DFT results

Q: What does DFT-r2SCAN give for a (010)-oriented surface of Ag1 Pd4 (Immm) (film 7.8 angstroms in thickness)?
A: The mean distance to the nearest neighbour is 2.724 Å, the distance between the film's outermost nuclei is 6.195 Å and the shortest distance between two atoms is 2.685 Å.

Q: What does r²SCAN+SOC give for the (101) surface of Nb2Cu (I4/mcm) (3.8 Å film)?
A: The density of states within about 0.2 eV of the Fermi level is 0.963 states/eV per atom.

Q: What does DFT-r2SCAN give for a Ni-for-Fe substitution (next to 4 Fe and 4 Ge) in D03 Fe$_3$Ge (1/24 substitution)?
A: The lattice constant a is 5.754 Å, the mean distance from the doped site to its 8 nearest neighbours is 2.490 Å and the change in volume per atom is 0.085 %.

Task: estimate the DFT-PBEsol result for a free-standing 2D crystal of Cl1 S3 Se8 Zr6 (dopants on nearby sites) (remark: doubtful).
Answer: work function 5.05 eV

Q: What does DFT-PBEsol give for a neutral Si-on-C antisite (site 4 of 4) in C1 Ge1 Si1 (P1) (simulation box of 48 atoms)?
A: The density of states within about 0.4 eV of the Fermi level is 0.154 states/eV per atom.

Q: What does DFT-HSE06 give for a Cl-for-S substitution (site 1 of 3) in wurtzite-stannite CZGeS (Pmn2$_1$) (1/16 substitution) (remark: doubtful: it includes the strain energy of another functional's geometry)?
A: The substitution energy is 0.78 eV.

Task: estimate the DFT-PBEsol result for a (001)-oriented surface of S2 Sc5 (C2/c) (film 12.4 angstroms in thickness).
Answer: density of states within about 0.2 eV of the Fermi level 1.222 states/eV per atom

Q: What does DFT-PBEsol give for rock-salt lutetium monoselenide (Fm-3m)?
A: The density of states within about 0.4 eV of the Fermi level is 0.428 states/eV per atom.

Task: estimate the OFR2 result for Ba1 Rh2 Sb1 (R-3m) (remark: doubtful: it includes the strain energy of another functional's geometry).
Answer: energy of formation -0.54 eV/atom

Task: estimate the SG4 result for Ca1 Pb4 Te5 (I4/m) (remark: doubtful: it includes the strain energy of another functional's geometry).
Answer: energy of formation -0.58 eV/atom

Task: estimate the DFT-r2SCAN result for a (010)-oriented surface of Ni1 Si2 Zr2 (C2/m) (film 3.9 angstroms in thickness).
Answer: work function 4.19 eV

Task: estimate the AM05 result for MgAg2Al2 (P-1).
Answer: density of states within about 0.4 eV of the Fermi level 0.276 states/eV per atom

Q: What does DFT-HSE06 give for a (110)-oriented surface of half-Heusler CaAuBi (film 19.4 angstroms in thickness) (remark: doubtful: it includes the strain energy of another functional's geometry)?
A: The surface energy is 0.66 J/m2.

Q: What does DFT-r2SCAN give for a neutral Sc vacancy defect (site 2 of 3) in Bi1 Sc5 Se4 (Immm) (simulation box of 30 atoms)?
A: The mean outward shift of the defect site's first shell of neighbours is -0.030 Å and the largest shift of a host atom is 0.160 Å.

Q: What does DFT (LDA) give for a free-standing 2D crystal of Ca2 Cd1 I6 (C2/m) (2-layer)?
A: The electron affinity is 4.25 eV.

Task: estimate the DFT-r2SCAN result for a (11-20)-oriented surface of Mo1 Ta2 Ti6 (P-3) (film 15.7 angstroms in thickness).
Answer: density of states within about 0.2 eV of the Fermi level 1.081 states/eV per atom

Task: estimate the DFT-HSE06 result for a neutral As-on-Sb antisite (next to 3 Al and 1 In) in Al2 As1 In2 Sb3 (P1) (simulation box of 32 atoms).
Answer: calculated widest gap near the Fermi level 0.791 eV and calculated gap between filled and empty levels 0.791 eV

Q: What does DFT-PBEsol give for a neutral Pb vacancy defect (site 4 of 4) in Pb4 S6 Se1 Sn3 (Cm) (42-atom supercell, referenced to the pure elements) (remark: doubtful)?
A: The defect formation energy is 1.07 eV.

Q: What does DFT-r2SCAN give for Cu4 Ga1 Te5 (R3m)?
A: The density of states within about 0.2 eV of the Fermi level is 0.558 states/eV per atom.

Q: What does DFT-PBEsol give for Al2 B1 In1 P4 (Pm)?
A: The calculated widest gap near the Fermi level is 0.502 eV and the calculated gap between filled and empty levels is 0.502 eV.

Task: estimate the DFT-r2SCAN result for a Sb-for-Zn substitution (site 2 of 2) in 4H-zinc monosulfide (x_Sb = 25%).
Answer: calculated gap between filled and empty levels 0.000 eV

Q: What does DFT-r2SCAN give for a (010)-oriented surface of Co2 Ge3 Rh1 Sc3 (Amm2) (film 11.0 angstroms in thickness)?
A: The work function is 3.68 eV.

Q: What does DFT-r2SCAN give for the (100) surface of Mg2ScZn (I4/mmm) (4.5 Å film)?
A: The density of states within about 0.2 eV of the Fermi level is 0.579 states/eV per atom.

In experiments on S3 Sn1 Zr1 (Pnma), the band gap is 1.16 eV (powder, optical measurement).
Q: What does r²SCAN+D3(BJ) give for S3 Sn1 Zr1 (Pnma)?
A: The calculated band gap is 1.15 eV.

Q: What does DFT-HSE06 give for a (100)-oriented surface of Mg1 Rh2 Ta1 (I4/mmm) (film 6.3 angstroms in thickness)?
A: The calculated band gap is 0.00 eV.

Task: estimate the PET-OMat-S (machine-learned potential) result for V3WC4 (Fmm2).
Answer: bulk modulus 327 GPa

Q: What does optPBE-vdW give for Co7Cu2Ag (Amm2)?
A: The density of states within about 0.4 eV of the Fermi level is 1.010 states/eV per atom, the spin polarisation near the Fermi level is -63.55 % and the largest spin moment on one atom is 1.636 μB.

Task: estimate the r²SCAN+rVV10 result for a (100)-oriented surface of In2 O5 Sr2 (C2/m) (film 9.6 angstroms in thickness).
Answer: calculated smallest direct gap 2.217 eV

Q: What does DFT-HSE06 give for a (001)-oriented surface of Ag1 Bi1 Mg1 (P4/nmm) (film 20.6 angstroms in thickness)?
A: The density of states within about 0.2 eV of the Fermi level is 0.137 states/eV per atom.

Task: estimate the r²SCAN+D3(BJ) result for a (11-20)-oriented surface of La1 O6 Ru1 Sb1 (P312) (film 7.9 angstroms in thickness).
Answer: largest spin moment on one atom 1.263 μB

Task: estimate the DFT-HSE06 result for a Re-for-Pt substitution in Cu3Au-type TiPt$_3$ (1/24 substitution) (remark: doubtful: it includes the strain energy of another functional's geometry).
Answer: substitution energy 1.04 eV

Task: estimate the DFT-HSE06 result for a (100)-oriented surface of Ba1 Se4 Ti1 Zn1 (P4/nbm) (film 16.3 angstroms in thickness).
Answer: surface energy 0.18 J/m2